Calculated properties

ordered Ba<sub>0.5</sub>Sr<sub>0.5</sub>NbO<sub>3</sub> (Cmmm) / PBEsol / lattice constant a: 8.086 Å / lattice constant b: 8.086 Å / lattice constant c: 4.048 Å
NiCoSi<sub>4</sub> (C2/m) / PBEsol / lattice constant a: 12.50 Å / lattice constant b: 3.766 Å / lattice constant c: 6.540 Å / density: 5.035 g/cm³ / mean distance to the nearest neighbour: 2.293 Å / β of the conventional cell: 99.95 °
In<sub>2</sub>CaSi<sub>2</sub> (P2), Ge<sub>Si</sub> (5-fold site), 1-in-12 replacement / PBEsol / lattice constant a: 4.350 Å / lattice constant b: 7.167 Å / lattice constant c: 4.362 Å / mean distance from the doped site to its 5 nearest neighbours: 2.780 Å / change in volume per atom: 0.240 %
Ir<sub>2</sub>BaP<sub>2</sub> (I4/mmm), Se<sub>P</sub>, 1-in-10 replacement / PBEsol / lattice constant a: 3.955 Å / lattice constant c: 12.61 Å / mean distance from the doped site to its 4 nearest neighbours: 2.748 Å / change in volume per atom: 1.156 %
kotoite-type Mg<sub>3</sub>B<sub>2</sub>O<sub>6</sub> / PBEsol / lattice constant a: 4.503 Å / lattice constant b: 5.378 Å / lattice constant c: 8.426 Å [experiment: a = 4.497, b = 5.398, c = 8.416 Å (diffraction, on the paper's own axes)]
HgCu<sub>2</sub>Br<sub>4</sub> (I-42m), Cd<sub>Hg</sub>, 1-in-5 replacement / r2SCAN / lattice constant a: 5.659 Å / lattice constant c: 12.01 Å / mean distance from the doped site to its 4 nearest neighbours: 2.637 Å / change in volume per atom: -0.348 %
TiSSe, free-standing 2D crystal / PBEsol / lattice constant a: 3.408 Å / height between the outermost atoms: 2.967 Å
ordered W<sub>0.25</sub>Mo<sub>0.75</sub>Se<sub>2</sub> (Pmm2) / r2SCAN+rVV10 / lattice constant a: 3.308 Å / lattice constant b: 13.12 Å / lattice constant c: 5.731 Å
δ-MoN (P6<sub>3</sub>mc), Ru<sub>Mo</sub> (site 2 of 2), 1-in-16 replacement / PBE / lattice constant a: 5.745 Å / lattice constant c: 5.674 Å / mean distance from the doped site to its 6 nearest neighbours: 2.223 Å / change in volume per atom: -0.035 %
PtTe (R-3m) / PBEsol / lattice constant a: 3.962 Å / lattice constant c: 19.85 Å [experiment: a = 3.963, c = 19.98 Å (diffraction)]
ilmenite TiCdO<sub>3</sub> (R-3) / PBEsol / lattice constant a: 5.242 Å / lattice constant c: 14.85 Å [experiment: a = 5.248, c = 14.906 Å (ilmenite, low-temperature form)]
ordered Ga<sub>0.25</sub>Al<sub>0.75</sub>As (P-4m2), Ni<sub>Ga</sub>, 1-in-4 replacement / PBE / lattice constant a: 4.048 Å / lattice constant c: 11.43 Å / mean distance from the doped site to its 4 nearest neighbours: 2.353 Å / change in volume per atom: -1.173 %
AlPdY (P31m) / r2SCAN / lattice constant a: 7.149 Å / lattice constant c: 4.040 Å
ordered Mg<sub>0.5</sub>Zn<sub>0.5</sub>Te (Cm), Ag<sub>Mg</sub> (site 1 of 2), Ag doping level: 12.5% / PBE / lattice constant a: 14.83 Å / lattice constant b: 4.456 Å / lattice constant c: 7.806 Å / mean distance from the doped site to its 4 nearest neighbours: 2.787 Å / change in volume per atom: -0.507 %
ordered Sn<sub>0.5</sub>Ge<sub>0.5</sub>S<sub>0.5</sub>Te<sub>0.5</sub> (R3m), P<sub>S</sub>, P doping level: 14.3% / r2SCAN / lattice constant a: 4.074 Å / lattice constant c: 22.35 Å / mean distance from the doped site to its 6 nearest neighbours: 2.801 Å / change in volume per atom: -0.556 %
In2AlAs3 (I-4m2) / PBE / lattice constant a: 4.253 Å / lattice constant c: 18.10 Å